Pb₄C₃Ge [P-43m]
functional: r²SCAN
remark: without LO-TO splitting
highest Γ-point phonon frequency: 463 cm^-1

Co₂ZrSi₂ [I4/mmm], +3% biaxial strain parallel to (001), zero out-of-plane strain
functional: r²SCAN
remark: doubtful: it includes the strain energy of another functional's geometry
E_strained − E_unstrained: 22.29 meV atom⁻¹

anti-CdCl2-type Cs₂O
functional: r²SCAN
average volume per atom: 34.4 Å³/atom
lab value: volume 33.10 Å³/atom (diffraction)

MgZn₂S₂Se [Imm2]
functional: GLLB-SC
directional harmonic mean hole mass ⟨1/mh*⟩⁻¹: 0.484 m0